crystal  symmetry  system  functional  remark  result  experimental value
Ga2Al2N3P  R3m  (11-20) slab, 4.9 Å film  HISS  -  calculated Eg 2.14 eV  -
YRh2Ga2  P4/nmm  (100) slab, 8.4 Å film  r2SCAN+SOC  -  density of states within about 0.2 eV of the Fermi energy 0.457 states/eV per atom  -
chalcopyrite copper indium sulfide  I-42d  Hf on the In site, 1 in 8  DFT-HSE06  doubtful: it includes the strain energy of another functional's geometry  ΔE_sub -0.62 eV  -
BaMnS2O8  P321  neutral Mn self-interstitial, 36-atom cell  LDA+U  -  total spin moment per cell 18.07 μB; highest spin moment of any atom 4.414 μB  -
TaAu5  P4/mmm  (110) slab, 8.2 Å film  PET-OMAD-S (machine-learned potential)  -  surface energy γ 1.48 J/m²  -
La2MnNiO6  P21/c  -  DFT-HSE06  -  unit-cell edge length a 5.483 Å; b-axis lattice constant 5.468 Å; unit-cell edge length c 9.460 Å  a = 5.464, b = 5.512 Å (powder X-ray diffraction, on the paper's own axes)
Hf2Rh6C  Fm-3m  neutral interstitial O, 36-atom cell  DFT-HSE06  -  density of states within about 0.4 eV of the Fermi energy 0.459 states/eV per atom  -
MoNiAu2  P4mm  -  BEEF-vdW  -  density of states within about 0.4 eV of the Fermi energy 0.704 states/eV per atom  -
ordered Mg0.375Cd0.625Te  Pm  As on the Te site (site 4 of 8), 1 in 16  r2SCAN+rVV10  doubtful: it includes the strain energy of another functional's geometry  ΔE_sub 1.86 eV  -
beta-magnesium molybdate  C2/m  Ta on the Mg site (site 2 of 2), 1 in 4  DFT-r2SCAN  -  calculated largest energy gap near the Fermi level 2.729 eV; calculated occupied-unoccupied gap 0.312 eV  MgMoO4 (C2/m): optical gap 4.97 eV (the energy at which the edge's Urbach tails converge, from 100 to 500 K, by optical absorption, on a single crystal)
ordered FeGe0.5Si0.5  P4/mmm  -  DFT-PBEsol  doubtful  mean carrier speed at the Fermi energy 2.427 10⁵ m/s  -
ordered Sc0.25In0.5Ga0.25N  Cm  (010) slab, 6.4 Å film  DFT-PBEsol  -  electron affinity (EA) 4.32 eV  -
LaSnO  P4/nmm  -  DFT-HSE06  -  density of states within about 0.4 eV of the Fermi energy 0.193 states/eV per atom  -
SnPb5S3Te2Se  Cm  -  DFT-PBEsol  -  median photon energy of the optical transitions 2.137 eV; SnPb5S3Te3–SnPb5S3Se3 mixing energy (Cm endmembers as reference) -6.130 meV/atom  -
V5W4Ru  -  (101) film, about 9 Å thick ({510} on the underlying cubic axes), with Ta for the outermost V  DFT-PBEsol  -  density of states within about 0.2 eV of the Fermi energy 0.928 states/eV per atom  -
In2Al4PSb5  P1  neutral P-on-Al antisite (site 1 of 4), 24-atom cell  DFT-r2SCAN  -  average displacement of first-nearest-neighbor atoms away from the defect site 0.032 Å; maximum host-atom displacement 0.072 Å  -